CaCu5-type YCo5; DFT-r2SCAN; volume per atom: 13.8 Å3/atom [measured: volume = 13.88 Å³/atom (diffraction)]
tetragonal BiAlTeCl4 in I-4; r2SCAN+rVV10; D_calc: 3.93 g/cm^3; decomposition energy ΔEd (compound minus competing phases): 9 meV per atom; crystal binding energy relative to isolated atoms: 3.34 eV/atom
KSbO3 in R-3; optB86b-vdW; D_calc: 4.45 g/cm^3; decomposition energy ΔEd (compound minus competing phases): -83 meV per atom
triclinic Gd2Mo4O15 in P-1; DFT-r2SCAN; bulk modulus K: 63 GPa
orthorhombic YGa(0 1 0) surface in Cmcm; r2SCAN+rVV10; work function φ: 3.00 eV
Zr2Be2In in P4/mbm, no spin; DFT-r2SCAN; D_calc: 6.26 g/cm^3; crystal binding energy relative to isolated atoms: 4.62 eV/atom; DOS at the Fermi level: 0.439 per eV per atom
monoclinic Cu2CdSnSe3S in Cm, C(i); the study of a defect (r2SCAN, against HSE06's band edges); ΔHf of the defect at EF = E_VBM + Eg/2 in its most favorable growth limit: 3.71 eV; interstitial E_f at EF = Eg/2 (elemental chemical potential): 3.71 eV
rhombohedral Y3BiO6 in R-3; DFT-HSE06; theoretical Eg (direct): 3.86 eV
cubic In7AlP8 in F-43m; r2SCAN+rVV10; volume per atom: 24.8 Å3/atom
rhombohedral MnSn2Te4(0001) surface in R-3m; r2SCAN+rVV10; surface formation energy: 0.16 J m-2
rhombohedral CaY2O(0001) surface in R-3m; DFT-r2SCAN; surface formation energy: 0.86 J m-2
monoclinic OsPdSb6 in C2/m; r2SCANh; D_calc: 8.36 g/cm^3; decomposition energy ΔEd (compound minus competing phases): -57 meV per atom
spinel CuCr2Se4; DFT-r2SCAN; theoretical band gap: 0.00 eV [measured: band gap = 0 eV (spinel, metallic, no gap)]
monoclinic Tl2PbHfSe4 in C2/c, V(Se)[0]; r2SCAN+rVV10; change in total supercell magnetisation on introducing a vacancy: 0.00 μ_B
Sc2GaAs in Cmcm, (111) surface; DFT-r2SCAN (remark: on (111), next to Sc); energy barrier for H2 dissociation from the molecularly adsorbed state (r²SCAN): 0.27 eV; transition-state (TS) energy for H2 splitting at the r2SCAN level: -0.01 eV
rhombohedral Fe4Rh3(20-25) surface in R-3m; DFT-r2SCAN; surface formation energy: 2.29 J m-2
tetragonal K2CuCl5(1 1 2) surface in I4mm; r2SCAN+rVV10 (remark: may be polar); surface formation energy: 0.24 J m-2
triclinic Zr15GeO32 in P1; DFT-PBEsol; D_calc: 6.12 g/cm^3; decomposition energy ΔEd (compound minus competing phases): 43 meV per atom
orthorhombic FePd5 in Cmmm; DFT-r2SCAN; volume per atom: 14.6 Å3/atom
NaLa2CuW4O16 in P1; DFT-HSE06; formation energy from the elements: -2.43 eV/atom
Pr3CuSi3 in Imm2; DFT-PBEsol; D_calc: 6.08 g/cm^3; decomposition energy ΔEd (compound minus competing phases): 17 meV per atom; DOS at the Fermi level: 0.89 per eV per atom
Mg5Te4Se in P3m1, Si on Se's site; r2SCAN+rVV10, against HSE06's band edges; donor depth below Ec: 2.01 eV; acceptor ionization energy ΔEA from the valence band edge: 1.34 eV; ionisation energy of the defect's deepest level with respect to the closer band edge: 1.34 eV
triclinic Ge4SeS3 in P-1; DFT-HSE06; theoretical Eg (direct): 1.63 eV; theoretical band-gap energy (incl. SOC): 1.62 eV
SrSi2 in P-3m1; r2SCAN+rVV10; elastic shear modulus: 41 GPa; Young's modulus E: 100 GPa
cubic Nb6RuPd in Pm-3; RPBE (remark: −1.72 eV and −1.74 eV on other faces); energy of adsorption of OH (GGA-RPBE): -1.49 eV
cubic Ca3InO(1 0 0) surface in Pm-3m; DFT-r2SCAN; surface formation energy: 0.79 J m-2
B2 LaZn; r2SCAN+rVV10; volume per atom: 26.0 Å3/atom [measured: volume = 26.37 Å³/atom (diffraction)]
trirutile V2WO6; r2SCAN+U; bulk modulus K: 226 GPa
trigonal Zn17MnW18N36 in P-3m1; DFT-r2SCAN; bulk modulus K: 289 GPa
tetragonal Li3PS4 in I-42m; HSE06+D3; theoretical Eg (direct): 4.11 eV; D_calc: 2.05 g/cm^3; decomposition energy ΔEd (compound minus competing phases): 9 meV per atom
rhombohedral Zn4TeSe3 in R3m; an optimally tuned hybrid (PBE-based, with a spin-orbit correction); theoretical difference between the minimum direct gap and the fundamental gap with the optimally tuned hybrid functional: 0.00 eV
tetragonal PbCu16B14PoSe32 in I-4; DFT-r2SCAN; volume per atom: 18.2 Å3/atom